First-principles data

compound  symmetry  case  functional  result  expt.
trigonal TiSiC2  P3m1  -  RPBE  average volume per atom 12.1 Å3/atom  -
T′-Nd2CuO4  I4/mmm  -  DFT-r2SCAN  electronic density of states near the Fermi level (within about 0.2 eV) 1.264 states/eV per atom; electron spin polarization in an energy window around EF 93.49 %; maximum spin magnetic moment on a single atom 2.831 Bohr magnetons  ordered moment = 1.3 μB (for Nd, 0.4 K, neutron diffraction)
orthorhombic NaAs  P212121  at 1 GPa  DFT (LDA)  average volume per atom 22.2 Å3/atom  -
hexagonal In2SeS  P63mc  -  PBE+D3  formation energy -0.58 eV atom⁻¹  -